First-principles data

Compound & Symmetry & Case & Method & Remark & Volume [Å³ per atom] & observed \\
\hline
Ta3AlC2 & P63/mmc & +1.5% uniaxial strain along [1-100] & r²SCAN & - & 13.3 & unstrained Ta3AlC2 (P63/mmc): volume 13.32 Å³/atom (293 K, diffraction) \\
Hf$_{3}$SiC & Cmcm & - & MACE-MPA-0 (machine-learned potential) & - & 16.3 & - \\
Na2LaScSeS3 & Pm & - & r²SCAN50 & - & 23.4 & - \\
Sr$_{2}$Au$_{4}$ZnAgAl$_{4}$ & C2/m & at a pressure of 2 GPa & r²SCAN & - & 20.4 & - \\
PdNiAgIn$_{2}$ & P3m1 & at a pressure of 12 GPa & GGA-PBEsol & - & 16.3 & - \\
AlN (aluminium nitride) & P4$_{2}$/mnm & -2% (110) biaxial strain & MEAM (force field) & doubtful: it relaxed to a cell whose proportions differ from the given one's by over 8% & 10.6 & unstrained AlN (P63mc): volume 10.43 Å³/atom (diffraction) \\
WAgGa$_{2}$ & P4/mmm & - & SCAN & - & 15.4 & - \\
NiAuIn$_{4}$ & P4/mmm & - & r²SCAN & - & 21.6 & - \\
Fr$_{2}$MoOI$_{5}$ & I4mm & -1.5% [110] uniaxial strain & GGA-PBEsol & not the ground state & 40.7 & - \\
Sc2SiTe & R-3m & +2% biaxial strain in the (10-10) plane & AM05 & - & 22.8 & - \\
VW$_{2}$CN$_{2}$ & C2 & at a pressure of 15 GPa & PET-OMAD-S (machine-learned potential) & - & 9.3 & - \\
Cs$_{2}$PbF$_{6}$ & P$\bar{3}$m1 & at a pressure of 6 GPa & r²SCAN+rVV10 & - & 16.7 & - \\